Calculated properties

| crystal | space group | system | method | remark | result | experiment |
|---|---|---|---|---|---|---|
| Nd4GeSe3 (100) | I4/mmm, #139 | - | RPBE | on (100), next to Ge and Nd | activation barrier E_a for N2(ads) dissociation calculated with the RPBE functional 2.45 eV; E_a(N2(g) dissociative adsorption, RPBE) 2.26 eV; RPBE energy of N2 fragments coadsorbed on neighboring sites -0.17 eV; RPBE transition-state energy for N2 dissociation 2.263 eV | - |
| LiSnTe2 | C2/c | element: Sn | r2SCAN, calibrated | - | ¹¹⁹Sn Mössbauer isomer shift 2.71 mm/s | - |
| beta-NbPd3 (011) | - | - | DFT-r2SCAN | - | γ_surf 1.9 J m-2 | - |
| Fe5Pt | Cmmm, #65 | - | DFT-r2SCAN | - | incompressibility 195 GPa | - |
| Zr3TiO8 | I-42m | - | derived from HSE06, and from the study of self-trapping (r2SCAN, with the carrier's self-interaction removed), with any spin-orbit correction | - | theoretical conduction band minimum relative to the small hole polaron level, with any spin-orbit correction to E_g 3.65 eV | - |
| Mn2Zn5 | C2/c, #15 | - | DFT-r2SCAN | - | average volume per atom 14 Å³ per atom | - |
| Hf2Zr2N3 | C2/m | - | r2SCAN+rVV10 | - | magnetic moment 0.0 μ_B/atom | - |
| MgBeSn2As4 | I-4, #82 | - | DFT-HSE06 | - | theoretical band gap 1.3 eV | - |
| Cd3BeO4 | Pmn2_1, #31 | carbon-for-oxygen substitution | a hydrogen-like model (on r2SCAN's band mass) | a hydrogen-like estimate | donor CTL below the CB minimum 0.03 eV | - |
| ReRu6Ga5 (010) | Cmmm, #65 | - | RPBE | - | hydrogen adsorption energy calculated with the RPBE functional -0.24 eV; sulfur adsorption energy calculated with the RPBE functional -1.093 eV; DFT-RPBE ΔΔE_ads(H − S) 0.85 eV | - |
| Gd(SH)S (100) | P2_1/c, #14 | - | r2SCAN+rVV10 | - | ionisation energy 6.0 eV | - |
| Rh3Cu2Sb (10-11) | P-3m1, #164 | - | r2SCAN+rVV10 | - | γ_surf 2.2 J m-2 | - |
| Co3Be5 (001) | Cmmm, #65 | spin polarisation off | DFT-r2SCAN | - | γ_surf 2.9 J m-2 | - |
| Heusler Pd2HfSn | Fm-3m | - | DFT-r2SCAN | - | average volume per atom 18 Å³ per atom | - |
| Na2SiN2 | Ibam, #72 | - | DFT-r2SCAN | - | magnetic moment 0.0 μ_B/atom | - |
| YSc3O6 | Ia-3, #206 | - | r2SCAN+rVV10 | - | average volume per atom 13 Å³ per atom | - |
| AgZnGaTe3 | I-42d, #122 | - | DFT-r2SCAN | - | high-frequency dielectric constant ε_∞ (r2SCAN) 9.29 | - |
| NaAlMo2O8 | C2/c | (001) surface, atoms: as cut, against: CdTe | HSE06, as a correction to r2SCAN+rVV10 | - | HSE06 ionisation potential (IP) 7.52 eV; HSE06 electron affinity 2.20 eV | - |
| Li5BiO5 | C2/m | - | DFT-r2SCAN | - | average volume per atom 11 Å³ per atom | Li5BiO5 (Cm): volume 10.52 Å³/atom (diffraction) |
| Sc2Zr2N3 (31-1) | C2/m, #12 | - | DFT-r2SCAN | on (31−1), next to Sc and Zr | r2SCAN energy of H2O fragments coadsorbed on neighboring sites -2.64 eV | - |
| Au2SiO3 (011) | P2_12_12_1, #19 | - | DFT-r2SCAN | - | ionisation energy 6.5 eV | - |
| Co2SbSe | P-6m2, #187 | - | r2SCAN+rVV10 | - | average volume per atom 17 Å³ per atom | - |
| cubic LaTiO3 | - | - | r2SCAN+rVV10 | - | E_f -3.6 eV atom⁻¹ | - |
| Na2NpO4 | Pbca, #61 | - | r2SCAN+U | - | average volume per atom 14 Å³ per atom | - |